First-principles data

1. zinc telluride (space group P63mc, No. 186): GLLB-SC calculated band-gap energy 2.12 eV [measured: ZnTe (zinc blende, F-43m): band gap 2.25 eV]
2. C2 Ge1 Si1 (space group P-6m2, No. 187), +0.75% biaxial strain in the (0001) plane: PBE0@PBE calculated minimum direct band gap 2.900 eV
3. O6 Sn1 Sr2 Zr1 (space group Fm-3m, No. 225): MACE-MPA-0 (machine-learned potential) formation energy -2.87 eV per atom
4. Cl1 Ge1 Sb1 Sn1 (space group Amm2, No. 38): DFT-LDA calculated band-gap energy 0.00 eV
5. Cu2 S2 Sr1 (space group I4/mmm, No. 139): r2SCAN meta-GGA (remark: doubtful) B_0 77 GPa
6. lanthanum manganese oxide (space group R-3c, No. 167), spins ferromagnetic: DFT (PBEsol) lattice parameter along the a axis 5.505 angstrom, c 13.19 angstrom, mass density 6.961 g cm⁻³, mean nearest-neighbor separation 2.053 angstrom [measured: LaMnO3 (trigonal R-3c): a = 5.536, c = 13.367 Å (polycrystal, XRD Rietveld), density 6.785 g/cm³ (polycrystal, XRD Rietveld)]
7. tin ditelluride (space group Fd-3m, No. 227), -1.5% biaxial strain in the (001) plane: PBE+D3(BJ) (remark: doubtful) E(ε) − E(0) 1.681 meV per atom
8. Cr1 Na1 Se2 (space group R-3m, No. 166): r2SCAN meta-GGA cell volume per atom 20.7 A^3/atom [measured: volume 20.34 Å³/atom (4 K, diffraction)]
9. FePI (space group Pmn21): revPBE (remark: doubtful: the gap is so narrow that the bands may be inverted) directional harmonic mean hole mass ⟨1/m_h*⟩⁻¹ 0.535 m₀
10. Hf2 K1 O6 Sc1 (space group P4/mmm, No. 123): MACE-MPA-0+D3(BJ) (machine-learned potential) formation energy -3.18 eV per atom
11. La2 Mg1 O4 (space group I4/mmm, No. 139), +1.6% biaxial strain in the (001) plane, other dimensions held: LDA (VWN) effective mass of electrons 0.58 m₀
12. Cd1 Hg1 S3 Zn1 (space group P3m1, No. 156): HSE06 hybrid DFT calculated minimum direct band gap 1.155 eV